Simulation summary

OFR2 predicts that Co2Mn3 (space group R-3m) has a volume of 10.7 Å^3/atom.
r2SCAN gives ordered ZrGe0.125Si0.875 (space group Pm) a volume of 17.8 Å^3/atom.
r2SCAN+U predicts that Bi3YO6 (space group P2/c) has a volume of 17.3 Å^3/atom.
r2SCAN predicts that Ca4SiN4 (space group P-1) has a volume of 14.5 Å^3/atom. In the lab, Ca4SiN4 (P21/c) shows a volume of 15.05 Å³/atom (293 K, diffraction).
r2SCAN gives Sc2Hf6Ga3C4Br (space group P-6m2) a volume of 16.3 Å^3/atom.
r2SCAN gives TcW3Si8 (space group Cmcm) a volume of 13.3 Å^3/atom.
r2SCAN gives Ca7GeNb8F48 (space group R3m) a volume of 18.9 Å^3/atom.
r2SCAN predicts that ZnCa5O6 (space group C2/m) has a volume of 13.1 Å^3/atom.
r2SCAN+rVV10 predicts that MgSr2N2 (space group I4/m) has a volume of 19.6 Å^3/atom.
r2SCAN gives xenotime-type ScAsO4 a volume of 11.5 Å^3/atom.
HSEsol gives Al16PdPb7Se16S16 (space group P2) a volume of 23.8 Å^3/atom.
r2SCAN predicts that C8O15Te (space group R3) has a volume of 19.6 Å^3/atom.